Simulation summary

In experiments on unstrained BN (hexagonal, P63/mmc), the thermal conductivity is 1.7 W/(m K) (polycrystal, along c, 298 K, pyrolytic BN, textured). In experiments on unstrained BN (phase not stated), the thermal conductivity is 60 W/(m K) (ceramic, 298 to 373 K) and the thermal conductivity is 390 W/(m K) (polycrystal, in the basal plane, 300 K, pyrolytic, 4.4% porosity).
Task: estimate the PET-OMat-S (machine-learned potential) result for wurtzite boron nitride (+1% (11-20) biaxial strain).
Answer: mean lattice thermal conductivity at 300 K 552.9 W/(m K), lattice thermal conductivity across the c axis at 300 K 572.2 W/(m K), lattice thermal conductivity along the c axis at 300 K 514.3 W/(m K) and mean lattice thermal conductivity at 300 K with a single isotope of each element 1045 W/(m K)

Q: What does PET-OMat-S (machine-learned potential) give for trigonal ScGaAl2N4 (scandium gallium aluminum nitride) (P3m1, No. 156) (P = 6 GPa)?
A: The mean lattice thermal conductivity at 300 K is 69.42 W/(m K), the lattice thermal conductivity across the c axis at 300 K is 88.56 W/(m K), the lattice thermal conductivity along the c axis at 300 K is 31.14 W/(m K) and the mean lattice thermal conductivity at 300 K with a single isotope of each element is 71.11 W/(m K).

Task: estimate the PET-MAD-S 1.6 (machine-learned potential) result for orthorhombic B3N2P (Imm2, No. 44) (-0.5% (100) biaxial strain).
Answer: mean lattice thermal conductivity at 300 K 136.7 W/(m K) and mean lattice thermal conductivity at 300 K with a single isotope of each element 151.3 W/(m K)

Q: What does PET-MAD-S 1.6+D3(BJ) (machine-learned potential) give for rhombohedral STeW (R3m, No. 160) (P = 0.5 GPa)?
A: The mean lattice thermal conductivity at 300 K is 21.35 W/(m K), the lattice thermal conductivity across the c axis at 300 K is 30.91 W/(m K), the lattice thermal conductivity along the c axis at 300 K is 2.233 W/(m K) and the mean lattice thermal conductivity at 300 K with a single isotope of each element is 22.44 W/(m K).

Task: estimate the PET-OMAD-S (machine-learned potential) result for MgAg2SnTe4 (I-42m).
Answer: mean lattice thermal conductivity at 300 K 1.283 W/(m K), lattice thermal conductivity across the c axis at 300 K 1.344 W/(m K), lattice thermal conductivity along the c axis at 300 K 1.161 W/(m K) and mean lattice thermal conductivity at 300 K with a single isotope of each element 1.292 W/(m K)

Q: What does PET-OMat-S+D3(BJ) (machine-learned potential) give for wurtzite magnesium telluride (P6_3mc, No. 186)?
A: The mean lattice thermal conductivity at 300 K is 7.844 W/(m K), the lattice thermal conductivity across the c axis at 300 K is 7.285 W/(m K), the lattice thermal conductivity along the c axis at 300 K is 8.961 W/(m K) and the mean lattice thermal conductivity at 300 K with a single isotope of each element is 8.083 W/(m K).

Q: What does PET-OMat-S (machine-learned potential) give for tetragonal AlB3N4 (P-4m2, No. 115) (+3% strain applied along the [110] axis)?
A: The mean lattice thermal conductivity at 300 K is 171.2 W/(m K), the lattice thermal conductivity across the c axis at 300 K is 201.6 W/(m K), the lattice thermal conductivity along the c axis at 300 K is 110.4 W/(m K) and the mean lattice thermal conductivity at 300 K with a single isotope of each element is 190.3 W/(m K).

Task: estimate the DFT-PBEsol result for tetragonal ordered Hf0.5Zr0.5O2 (I-4m2, No. 119) (remark: doubtful: two programs disagree under PBEsol).
Answer: mean lattice thermal conductivity at 300 K 14.10 W/(m K), lattice thermal conductivity across the c axis at 300 K 17.61 W/(m K), lattice thermal conductivity along the c axis at 300 K 7.074 W/(m K) and mean lattice thermal conductivity at 300 K with a single isotope of each element 14.20 W/(m K)

Q: What does PET-OMAD-S (machine-learned potential) give for MgCd3Te4 (P-43m)?
A: The mean lattice thermal conductivity at 300 K is 4.618 W/(m K) and the mean lattice thermal conductivity at 300 K with a single isotope of each element is 4.688 W/(m K).

Task: estimate the PET-OMat-S+D3(BJ) (machine-learned potential) result for half-Heusler RhSbZr.
Answer: mean lattice thermal conductivity at 300 K 18.91 W/(m K) and mean lattice thermal conductivity at 300 K with a single isotope of each element 19.59 W/(m K)

As measured, B6P (R-3m) has a thermal conductivity of 38 W/(m K) (boron carbide type, polycrystal, 300 K), a thermal conductivity of 0.38 W/(cm K) (rhombohedral) and a thermal conductivity of 0.38 W/(cm K), or 38 W/(m K) (polycrystal, 298 K, impure oligocrystalline sample).
Q: What does PET-MAD-S 1.6 (machine-learned potential) give for rhombohedral B6P (boron subphosphide) (R-3m, No. 166)?
A: The mean lattice thermal conductivity at 300 K is 136.7 W/(m K), the lattice thermal conductivity across the c axis at 300 K is 141.3 W/(m K), the lattice thermal conductivity along the c axis at 300 K is 127.4 W/(m K) and the mean lattice thermal conductivity at 300 K with a single isotope of each element is 149.9 W/(m K).

Q: What does DFT-r2SCAN give for tetragonal Na2O (sodium oxide) (P4_2/mnm, No. 136)?
A: The mean lattice thermal conductivity at 300 K is 7.760 W/(m K), the lattice thermal conductivity across the c axis at 300 K is 6.729 W/(m K), the lattice thermal conductivity along the c axis at 300 K is 9.822 W/(m K) and the mean lattice thermal conductivity at 300 K with a single isotope of each element is 7.762 W/(m K).

Q: What does PET-OMat-S+D3(BJ) (machine-learned potential) give for GaAl2N3 (P4/nmm)?
A: The mean lattice thermal conductivity at 300 K is 19.92 W/(m K), the lattice thermal conductivity across the c axis at 300 K is 21.97 W/(m K), the lattice thermal conductivity along the c axis at 300 K is 15.81 W/(m K) and the mean lattice thermal conductivity at 300 K with a single isotope of each element is 20.04 W/(m K).

Task: estimate the PET-MAD-S 1.6 (machine-learned potential) result for orthorhombic O8Si3Ti (Cmmm, No. 65).
Answer: mean lattice thermal conductivity at 300 K 25.46 W/(m K) and mean lattice thermal conductivity at 300 K with a single isotope of each element 25.75 W/(m K)

Q: What does PET-OMat-S (machine-learned potential) give for cubic ordered In0.25Al0.75Sb (P-43m, No. 215) (P = 2 GPa)?
A: The mean lattice thermal conductivity at 300 K is 14.55 W/(m K) and the mean lattice thermal conductivity at 300 K with a single isotope of each element is 14.66 W/(m K).

Task: estimate the PET-OMAD-S (machine-learned potential) result for cubic LiMgAs (lithium magnesium arsenide) (F-43m, No. 216).
Answer: mean lattice thermal conductivity at 300 K 8.421 W/(m K) and mean lattice thermal conductivity at 300 K with a single isotope of each element 8.541 W/(m K)

Q: What does PET-OMAD-S (machine-learned potential) give for tetragonal ordered Mg0.5Zn0.5O (P-4m2, No. 115)?
A: The mean lattice thermal conductivity at 300 K is 38.76 W/(m K), the lattice thermal conductivity across the c axis at 300 K is 42.58 W/(m K), the lattice thermal conductivity along the c axis at 300 K is 31.11 W/(m K) and the mean lattice thermal conductivity at 300 K with a single isotope of each element is 42.07 W/(m K).

Measurements on KTaO3 (Pm-3m) find a thermal conductivity of 13.4 W/(m K) (300 K, 3-omega).
Task: estimate the PET-OMat-S (machine-learned potential) result for perovskite potassium tantalate.
Answer: mean lattice thermal conductivity at 300 K 10.78 W/(m K) and mean lattice thermal conductivity at 300 K with a single isotope of each element 10.84 W/(m K)

Q: What does PET-MAD-S 1.6 (machine-learned potential) give for tetragonal ordered ZnSe0.125Te0.875 (P-42m, No. 111) (remark: doubtful)?
A: The mean lattice thermal conductivity at 300 K is 17.93 W/(m K), the lattice thermal conductivity across the c axis at 300 K is 17.50 W/(m K), the lattice thermal conductivity along the c axis at 300 K is 18.79 W/(m K) and the mean lattice thermal conductivity at 300 K with a single isotope of each element is 18.60 W/(m K).

Task: estimate the DFT-r2SCAN result for trigonal AlB7P8 (P3m1, No. 156).
Answer: mean lattice thermal conductivity at 300 K 123.5 W/(m K), lattice thermal conductivity across the c axis at 300 K 126.9 W/(m K), lattice thermal conductivity along the c axis at 300 K 116.7 W/(m K) and mean lattice thermal conductivity at 300 K with a single isotope of each element 126.2 W/(m K)

Q: What does PET-OMat-S (machine-learned potential) give for monoclinic ZrSnO4 (zirconium tin oxide) (P2_1/c, No. 14)?
A: The mean lattice thermal conductivity at 300 K is 13.60 W/(m K) and the mean lattice thermal conductivity at 300 K with a single isotope of each element is 13.84 W/(m K).

Task: estimate the DFT-r2SCAN result for orthorhombic AlAsGaSb (Pmm2, No. 25) (P = 1.5 GPa).
Answer: mean lattice thermal conductivity at 300 K 38.85 W/(m K) and mean lattice thermal conductivity at 300 K with a single isotope of each element 39.54 W/(m K)

Q: What does PET-MAD-S 1.6 (machine-learned potential) give for hexagonal AlCOSc (P6_3mc, No. 186)?
A: The mean lattice thermal conductivity at 300 K is 25.30 W/(m K), the lattice thermal conductivity across the c axis at 300 K is 26.71 W/(m K), the lattice thermal conductivity along the c axis at 300 K is 22.45 W/(m K) and the mean lattice thermal conductivity at 300 K with a single isotope of each element is 25.31 W/(m K).

Q: What does PET-OMAD-S (machine-learned potential) give for orthorhombic ordered Sc0.5Al0.5N (Pmn2_1, No. 31)?
A: The mean lattice thermal conductivity at 300 K is 52.17 W/(m K) and the mean lattice thermal conductivity at 300 K with a single isotope of each element is 52.20 W/(m K).